Computed values

Q: What does BEEF-vdW give for Ag2Na3H5 (space group C2/m, no. 12)?
A: The formation energy is 0.16 eV/atom.

Q: What does MACE-MPA-0 (machine-learned potential) give for SrCu4P2 (space group R-3m, no. 166)?
A: The elastic constant C44 is 32.79 GPa, the Poisson's ratio (Hill average) is 0.341, the longitudinal speed of sound in a polycrystal is 4.571 km/s, the transverse speed of sound in a polycrystal is 2.245 km/s and the elastic Debye temperature is 298.0 K.

Task: estimate the B3LYP result for AlGa3S6 (space group P1).
Answer: volume 23.5 Å³/atom

Task: estimate the WC result for NbIrSn (space group F-43m, no. 216) (remark: doubtful).
Answer: hole mass (harmonic mean over directions) 0.383 m_e

Q: What does rVV10 give for LiSnAs (space group R-3m, no. 166)?
A: The volume is 23.5 Å³/atom.

Task: estimate the DSH result for Pb2SSe (space group I41/amd, no. 141) (P = 3 GPa).
Answer: calculated band gap 0.33 eV
As measured, PbS0.5Se0.5 (alloy, Fm-3m) at ambient pressure has a band gap of 0.33 eV (300 K).

Task: estimate the rev-vdW-DF2 result for 4H-SnS2 (space group P63mc, no. 186) (+1.5% isotropic strain within the (0001) plane).
Answer: calculated smallest direct gap 1.187 eV
As measured, unstrained SnS2 (CdI2 type, P-3m1) has a smallest direct gap of 2.88 eV (single crystal, forbidden direct transitions, optical absorption).

Task: estimate the PET-OMAD-S (machine-learned potential) result for GaAl3As2Sb2 (space group Cm).
Answer: elastic Debye temperature 299.1 K

Task: estimate the PBEsol result for VPd2Cu (space group I4/mmm, no. 139).
Answer: net magnetic moment 0.00 μB/atom

Q: What does HSE06 give for CsVI3 (space group P63/mmc, no. 194) (remark: not the ground state; without LO-TO splitting)?
A: The highest zone-center phonon frequency is 226 cm-1.

Task: estimate the r²SCAN result for Rb2CdGeSe4 (space group I-42m, no. 121).
Answer: formation energy -0.96 eV/atom

Task: estimate the PBEsol result for BiAlO2S (space group P4mm, no. 99).
Answer: static dielectric constant 26.7

Q: What does HSE06 give for CoNi7 (space group Fm-3m, no. 225) (remark: doubtful; without LO-TO splitting)?
A: The highest zone-center phonon frequency is 317 cm-1.

Q: What does r²SCAN give for Sr2Al3Ge (space group Pmm2, no. 25)?
A: The volume is 26.9 Å³/atom.

Task: estimate the PET-OMAD-S (machine-learned potential) result for NbIrCo (space group P63/mmc) (at 12 GPa) (remark: without LO-TO splitting).
Answer: highest zone-center phonon frequency 276 cm-1

Q: What does PET-OMAD-S (machine-learned potential) give for Cd2SeTe (space group Pmmn, no. 59)?
A: The formation energy is -0.35 eV/atom.

Task: estimate the HSE06 result for AcLuO3 (space group Cm) (remark: doubtful: the cell's symmetry or starting geometry may have kept it from a lower structure).
Answer: calculated band gap 5.18 eV

Q: What does HSE06 give for In3Ga2P5 (space group R3m, no. 160)?
A: The calculated smallest direct gap is 1.384 eV and the hole mass (harmonic mean over directions) is 0.209 m_e.

Task: estimate the LDA result for PS2 (space group C2/m).
Answer: volume 17.5 Å³/atom

Task: estimate the SevenNet-0 (machine-learned potential) result for CoSi (space group Pnma, no. 62) (under uniaxial strain of -0.5% in the [010] direction).
Answer: energy relative to the unstrained cell 0.083 meV/atom and uniaxial stress, positive in tension -0.471 GPa

Task: estimate the PBEsol result for Sr2SnO3Se (space group Ama2).
Answer: lowest optical phonon at the zone centre (negative if imaginary) -60.03 cm⁻¹

Q: What does HSE06 give for AuSbO4 (space group C2/c, no. 15)?
A: The calculated smallest direct gap is 3.796 eV.

Q: What does MACE-MPA-0 (machine-learned potential) give for Pd2AuIn4 (space group C2/m, no. 12) (+4.5% shear deformation between [010] and [001])?
A: The lowest optical phonon at the zone centre (negative if imaginary) is 49.10 cm⁻¹.

Task: estimate the r²SCAN result for HfZr2Ru3 (space group P4/mmm, no. 123) (-4.5% uniaxial deformation along [001], cell otherwise fixed).
Answer: calculated band gap 0.00 eV